First-principles data

[DFT (PBEsol)] CoPd (Pm-3m), on the lattice of CoNi: magnetic moment = 0.9 μB/atom [experimental value: unstrained CoPd (phase not stated): saturation moment per atom 1.16 μB]
[PET-OMat-S (machine-learned potential)] Pd₃Rh (Pmmn, #59): volume = 15 Å³/atom
[DFT (PBEsol)] BaLiOH (P4/nmm, #129): electron effective mass = 0.47 m_e
[DFT (PBEsol)] Hg2PbBi5 (Cm): shortest distance from Hg to its first shell of neighbours = 3.037 Å, longest distance from Hg to its first shell of neighbours = 3.852 Å
[MACE-MPA-0 (machine-learned potential)] RuScNa₂O₆ (Fm3̄m, #225): longitudinal speed of sound in a polycrystal = 7.077 km/s, transverse speed of sound in a polycrystal = 3.627 km/s, elastic Debye temperature = 520.7 K
[SG4] PbTiMg₂ (P4/mmm, #123): density of states within about 0.2 eV of the Fermi level = 0.663 states/eV per atom, mean Fermi velocity = 3.716 10⁵ m/s, shear modulus (Hill average) = 44.01 GPa, Young's modulus (Hill average) = 108.0 GPa, elastic constant C11 = 115.1 GPa, elastic constant C12 = 54.17 GPa
[DFT (r2SCAN)] Ir₃Ag₂Co₂ (Cm, #8): computed band gap = 0.0 eV
[DFT (r2SCAN)] ZrGeSiN4 (Imma), +1% biaxial strain in the (001) plane: longest distance from N to its first shell of neighbours = 2.176 Å, strain normal to the (001) plane = -0.977 %
[hybrid DFT (HSE06)] CrTi₂N₃ (I4/mmm, #139): computed band gap = 0.0 eV
[PBEsol+D3(BJ)] C₆H₂F₄O₂ (P2₁/c, #14) (remark: doubtful): hole mass (harmonic mean over directions) = 8.064 m_e
[DFT (PBEsol)] Ir₂VTa₃ (Fmm2, #42), on the lattice of Ta3VCo2: density of states within about 0.2 eV of the Fermi level = 0.721 states/eV per atom
[PET-MAD-S 1.6 (machine-learned potential)] NiPdSi2O8 (Imm2) (remark: without LO-TO splitting): highest zone-center phonon = 893 cm-1
[DFT (r2SCAN)] Hf2NbMo3 (R-3m), -1% biaxial strain in the (0001) plane: volume = 18 Å³/atom
[hybrid DFT (HSE06)] Fe3Co4Mn3 (P3m1), on the lattice of Fe3Co4Pd3: computed band gap = 0.0 eV
[DFT (PBEsol)] GaInAg₂Pt₄ (P4/mmm, #123), -1% biaxial strain in the (001) plane: volume = 16 Å³/atom
[PET-OMat-S (machine-learned potential)] Au₈Fe₂Nb (C2/m, #12): lowest optical phonon at the zone centre (negative if imaginary) = 50.77 cm⁻¹
[SOGGA] TiPtNiRu (F4̄3m, #216): formation energy = -0.2 eV/atom
[PET-OMat-S (machine-learned potential)] Ga₂MgTe₄ (Aem2, #39): formation energy = -0.5 eV/atom
[hybrid DFT (HSE06)] Mg₂Sr₂SiGe (Pmc2₁, #26): computed smallest direct gap = 0.433 eV, median energy of the optical transitions = 2.644 eV
[DFT (r2SCAN)] WS₂, atomically thin sheet, +0.5% biaxial strain in its plane: mean distance to the nearest neighbour = 2.414 Å, height between the outermost atoms = 3.109 Å, shortest distance from S to its first shell of neighbours = 2.414 Å, longest distance from S to its first shell of neighbours = 2.414 Å
[PET-OMat-S (machine-learned potential)] MgSn₄PbSe₆ (P2/m, #10) (remark: without LO-TO splitting): highest zone-center phonon = 184 cm-1
[MACE-MPA-0 (machine-learned potential)] NbMg₂O₃ (C2/m, #12): elastic Debye temperature = 569.9 K
[PET-OMat-S (machine-learned potential)] AlCuNiPt (Pmmm, #47): lowest optical phonon at the zone centre (negative if imaginary) = 124.2 cm⁻¹
[DFT (PBEsol)] FeO (P63/mmc), spins up-up-down: density of states within about 0.4 eV of the Fermi level = 1.036 states/eV per atom, spin polarisation near the Fermi level = -22.44 %, largest spin moment on one atom = 3.392 μB [experimental value: FeO (Fm-3m): ordered moment 4.03 μB (for Fe, for the composition Fe₀.₉₉O, at 8 K, by neutron diffraction, on a powder)]
[SevenNet-l3i5 (machine-learned potential)] Co₃IrSc₄ (P4/mmm, #123): elastic constant C44 = 19.72 GPa, Poisson's ratio (Hill average) = 0.402, longitudinal speed of sound in a polycrystal = 4.887 km/s, transverse speed of sound in a polycrystal = 1.977 km/s, elastic Debye temperature = 266.4 K
[DFT (r2SCAN)] Ni₇W (P6̄m2, #187), +3% uniaxial strain along [1-100]: computed band gap = 0.0 eV
[hybrid DFT (HSE06)] PtSrTeO₆ (P312, #149): formation energy = -1.5 eV/atom
[SevenNet-0 (machine-learned potential)] Y3InS6 (Cmc21), -2.25% uniaxial strain along [100], other dimensions held: energy relative to the unstrained cell = 4.155 meV/atom, uniaxial stress, positive in tension = -2.521 GPa
[HSE06+D3(BJ)] W2SnS6 (P3m1), -3% biaxial strain in the (0001) plane, other dimensions held: computed band gap = 0.4 eV
[HSE12s] W₃MoTe₈ (Pm, #6): computed band gap = 0.0 eV
[DFT (PBEsol)] HgAuCsO₂ (Cmme, #67): electron effective mass = 1.35 m_e
[DFT (r2SCAN)] Ag₂PtTi (P2₁/m, #11): density of states within about 0.2 eV of the Fermi level = 0.478 states/eV per atom